{"formula": "PbOF", "sg": "P2/c", "case": "(010) surface", "xc": "optB86b-vdW", "ionization energy [eV]": 7.46}
{"formula": "La2NiI", "sg": "Pnma", "xc": "a learned potential, on a structure that the potential relaxed and DFT didn't", "volume by a learned potential, on a structure that it relaxed and DFT didn't [Å³ per atom]": 27.30, "formation energy by a learned potential, on a structure that it relaxed and DFT didn't [eV per atom]": -0.638, "energy above rivals by a learned potential, on a structure that it relaxed and DFT didn't [meV per atom]": 159}
{"formula": "(01-11)-oriented CaAl2Si2 surface", "sg": "P-3m1", "xc": "DFT-r2SCAN", "work function [eV]": 3.67}
{"formula": "CeTi2Si", "sg": "Cmcm", "xc": "DFT-r2SCAN", "net moment [μB/atom]": 0.00}
{"formula": "SrPbSnF6", "sg": "Cmcm", "xc": "r2SCAN+rVV10", "calculated least direct gap [eV]": 3.99}
{"formula": "Pt3Au/Rh/Pd(111) surface", "xc": "RPBE", "lowest exchange energy with the second layer [eV]": 0.17, "dissolution potential [V]": 1.35}
{"formula": "CrTiO5", "sg": "P4/n", "case": "(001) surface, no spin", "xc": "r2SCAN+rVV10", "ionization energy [eV]": 9.15}
{"formula": "SrLaH5", "sg": "Cc", "xc": "DFT-r2SCAN", "net moment [μB/atom]": 0.00}
{"formula": "Cu/Rh(100) grown at 440 K with a flux of 0.2 ML s⁻¹", "xc": "PBE barriers and bonds in kinetic Monte Carlo", "log10 of the islands per cm²": 12.06, "seed left bare at 1 ML [%]": 8.14}
{"formula": "copper aluminum diselenide", "sg": "Pmc21", "xc": "HSE06+D3", "net moment [μB/atom]": 0.00}
{"formula": "LaHSe", "sg": "P63/mmc", "xc": "DFT-r2SCAN", "net moment [μB/atom]": 0.00}
{"formula": "(001)-oriented La2AsTe surface", "sg": "P4/mmm", "xc": "DFT-PBE", "surface energy [J/m2]": 0.42}
{"formula": "Ba2CaH6", "sg": "P-62m", "case": "temperature: 800", "xc": "PET-MAD", "mean linear thermal expansion from 300 K to 800 K in dynamics under a universal potential [10⁻⁶/K]": 37.7}
{"formula": "(011)-oriented LiTlCl4 surface", "sg": "P21/c", "xc": "r2SCAN+rVV10", "ionization energy [eV]": 8.14}
{"formula": "(110)-oriented BaGa2SiTe6 surface", "sg": "I222", "xc": "r2SCAN+rVV10", "surface energy [J/m2]": 0.33}
{"formula": "(211)-oriented Ba2PdAg surface", "sg": "Fm-3m", "xc": "r2SCAN+rVV10", "work function [eV]": 2.33}
{"formula": "Al2GeSe4", "sg": "P1", "xc": "r2SCAN+rVV10", "energy of formation [eV/atom]": -0.69}
{"formula": "Hg2CdF6", "sg": "I4/mmm", "xc": "r2SCAN+rVV10", "net moment [μB/atom]": 0.00}
{"formula": "(10-10)-oriented beta-Ti6Sn5 surface", "xc": "r2SCAN+rVV10", "surface energy [J/m2]": 1.68}
{"formula": "Cd2ZnTeO6", "sg": "P21/c", "xc": "DFT-r2SCAN", "volume [Å³/atom]": 11.6}
{"formula": "W2As3", "sg": "C2/m", "xc": "DFT-r2SCAN", "volume [Å³/atom]": 17.5}
{"formula": "NaHf3Pd5", "sg": "P4/nmm", "xc": "r2SCAN+rVV10", "density [g/cm³]": 10.97, "energy above competing phases [meV/atom]": 42, "cohesive energy [eV/atom]": 5.49, "states at Fermi level [per eV per atom]": 0.37}
{"formula": "LiPt2", "sg": "P63/mmc", "experiment": "LiPt2 (Fd-3m): volume = 18.29 Å³/atom (diffraction)", "xc": "DFT-PBE", "volume [Å³/atom]": 14.7}
{"formula": "PrCoSn3", "sg": "I4mm", "xc": "DFT-r2SCAN", "energy of formation [eV/atom]": -0.37}
{"formula": "(331)-oriented half-Heusler LiAlSi surface", "xc": "r2SCAN+rVV10", "remark": "may be polar", "surface energy [J/m2]": 1.08}
{"formula": "NiAs-type titanium monosulfide", "experiment": "formation enthalpy = -65 kcal/mol (298 K)", "xc": "DFT-PBE", "energy of formation [eV/atom]": -1.44}
{"formula": "Er3Ni2Bi3", "sg": "Imm2", "xc": "DFT-r2SCAN", "volume [Å³/atom]": 24.1}
{"formula": "CrNiSi2", "sg": "P21", "xc": "DFT-r2SCAN", "energy of formation [eV/atom]": -0.29}
{"formula": "CuNbO3", "sg": "C2/m", "experiment": "volume = 13.54 Å³/atom (diffraction)", "xc": "DFT-r2SCAN", "volume [Å³/atom]": 13.8}
{"formula": "3C-SiC(111) C face with a mixed CN/As (2:1) termination at a strain of −2.3%", "xc": "DFT-PBEsol", "grafting energy [eV per site]": 0.403}
{"formula": "CsPtGe3", "sg": "I4mm", "xc": "r2SCAN+rVV10", "density [g/cm³]": 8.03, "energy above competing phases [meV/atom]": 174, "cohesive energy [eV/atom]": 3.98, "states at Fermi level [per eV per atom]": 0.49}
{"formula": "potassium tetrahydridozincate", "sg": "Fddd", "xc": "r2SCAN+rVV10", "energy of formation [eV/atom]": -0.28}